Calculated properties

When NbTaAl in Imma is calculated with PET-OMat-S (machine-learned potential), the heat of formation is -0.07 eV/atom.
When Mg2Zn6S5Se3 in P3m1 (same cell size and shape as Cd2Zn6S5Se3) is calculated with RS-DDH, the calculated energy gap is 3.00 eV.
We ran rSCAN on LiGaS2 in I-42d and found that its effective mass of electrons is 0.37 m0.
When α-PbO2 (+1% uniaxial strain parallel to [100]) is calculated with DFT-PBEsol, the E_strain is 0.374 meV atom⁻¹ and the uniaxial stress σ (positive in tension) is 0.895 GPa.
When Ca2La2Rh in P4/mmm is calculated with optB88-vdW, the electronic density of states near the Fermi level (within about 0.2 eV) is 0.966 states/eV per atom.
When SrHg2In2 in I4/mmm is calculated with RPA@r2SCAN, the heat of formation is -0.35 eV/atom.
When IrN2 in P21/c (-2.4% uniaxial strain along [010]) is calculated with hybrid DFT (HSE06), the calculated Eg^dir is 1.766 eV, the E_strain is 15.59 meV atom⁻¹ and the uniaxial stress σ (positive in tension) is -23.69 GPa.
When AlCu3 in R-3m is calculated with MACE-MPA-0 (machine-learned potential), the maximum zone-centre vibrational frequency of the computational cell is 283.1 1/cm.
When B-Ta2O5 is calculated with DFT (r2SCAN), the volume per atom is 12.0 Å³/atom. Measurements on Ta2O5 (Pmmm) find a volume of 12.73 Å³/atom (diffraction).
We ran DFT (r2SCAN) on RuAl7 in P-1 and found that its electronic density of states near the Fermi level (within about 0.2 eV) is 0.436 states/eV per atom.
We ran HSE12+SOC on Nb5Mn in Cmmm (remark: doubtful: it relaxed to a cell whose proportions differ from the given one's by over 8%) and found that its volume per atom is 16.7 Å³/atom.
We ran PET-OMat-S+D3(BJ) (machine-learned potential) on Cs2SCl4Br2 in I4/mmm and found that its volume per atom is 31.1 Å³/atom.